TiNbGe2Si2 [F222] by PW91 -> formation energy from the elements -0.42 eV per atom
HfS2Se2V [P-3m1, #164] by PBE+D3(BJ) -> formation energy from the elements -1.05 eV per atom
Ag2PbSe4Sn [I-4, #82] by PBE+D3(BJ) -> formation energy from the elements -0.18 eV per atom
Cd3PbSe4 [R3m, #160] by PET-MAD-S 1.6 (machine-learned potential) -> formation energy from the elements -0.67 eV per atom
As4Ga3In [R3m, #160] by DFT (LDA) (remark: doubtful: it includes the strain energy of another functional's geometry) -> formation energy from the elements -0.25 eV per atom
rock-salt ZnS [Fm-3m] by r2SCAN+rVV10 (remark: doubtful: it includes the strain energy of another functional's geometry) -> formation energy from the elements -0.73 eV per atom [measured: ZnS (zincblende, F-43m): formation enthalpy = -206 kJ/mol (298.15 K)]
As2MgSn [R3m, #160] by DFT (r2SCAN) (remark: doubtful) -> formation energy from the elements -0.36 eV per atom
Mo3O12W [Pm, #6] by DFT (PBEsol) (remark: doubtful: it includes the strain energy of another functional's geometry) -> formation energy from the elements -1.99 eV per atom
Bi2SeTe2 [R3m, #160] by PBE+D3(BJ) -> formation energy from the elements -0.27 eV per atom [measured: Bi2SeTe2 (R-3m): formation enthalpy = -101.6 kJ/mol (powder, 298 K, EMF of concentration cells)]
TiMnFe4 [P-6m2] by DFT (PBE) (remark: doubtful) -> formation energy from the elements -0.11 eV per atom
GaInS2Te [Imm2, #44] by DFT (LDA) (remark: doubtful: it includes the strain energy of another functional's geometry) -> formation energy from the elements -0.60 eV per atom
ReS2Se2Ta [P3m1, #156] by DFT (LDA) -> formation energy from the elements -0.69 eV per atom
ZrSe2 [Fm-3m] by DFT (LDA) (remark: doubtful: it includes the strain energy of another functional's geometry) -> formation energy from the elements -1.07 eV per atom
AsIn3P2 [Cm, #8] by LAK (remark: doubtful: it includes the strain energy of another functional's geometry) -> formation energy from the elements -0.44 eV per atom
AlAsCd3Pt3 [Pmm2, #25] by r2SCAN+rVV10 (remark: doubtful: it includes the strain energy of another functional's geometry) -> formation energy from the elements -0.36 eV per atom
BiKMg [P4/nmm, #129] by DFT (r2SCAN) -> formation energy from the elements -0.63 eV per atom
Hg3STe5Zn3 [P3m1, #156] by PBEsol+D3(BJ) -> formation energy from the elements -0.13 eV per atom
F6MgRbV [Imma, #74] by PBE+U -> formation energy from the elements -3.45 eV per atom
In2NAs [Cm] by DFT (PBEsol) -> formation energy from the elements 0.06 eV per atom
Ge2Nb3Si2Zr [Pmm2, #25] by DFT (PBEsol) -> formation energy from the elements -0.41 eV per atom
LaLuO6Y2 [Cm, #8] by MACE-MPA-0+D3(BJ) (machine-learned potential) -> formation energy from the elements -3.74 eV per atom
N4W3Zr [C2/m, #12] by DFT (PBEsol) -> formation energy from the elements -0.49 eV per atom
Ag3Se2 [P-421m] by DFT (PBE) (remark: doubtful: it includes the strain energy of another functional's geometry) -> formation energy from the elements -0.04 eV per atom
AlBNSb [Pmm2, #25] by PET-MAD-S 1.6 (machine-learned potential) -> formation energy from the elements 0.00 eV per atom
Sc2SeTe2 [R-3m, #166] by DFT (LDA) -> formation energy from the elements -1.41 eV per atom
BDyNi4 [P6/mmm, #191] by DFT (PBE) -> formation energy from the elements -0.50 eV per atom
Ge2Rh2Y [I4/mmm, #139] by MACE-MPA-0 (machine-learned potential) -> formation energy from the elements -0.90 eV per atom
GeMgN2 [R3m, #160] by PW91 -> formation energy from the elements -0.49 eV per atom
CdO4Zn3 [Pm, #6] by DFT (PBEsol) -> formation energy from the elements -1.35 eV per atom
NbO4Ta [Pmn2_1, #31] by DFT (PBEsol) -> formation energy from the elements -2.63 eV per atom
MoNTi [C2, #5] by DFT (r2SCAN) -> formation energy from the elements -0.92 eV per atom
AlH3 [Cmcm] by DFT (PBEsol) (remark: doubtful: it includes the strain energy of another functional's geometry) -> formation energy from the elements -0.02 eV per atom [measured: AlH3 (hexagonal, R-3c): formation enthalpy = -12 kJ/mol (298.15 K)]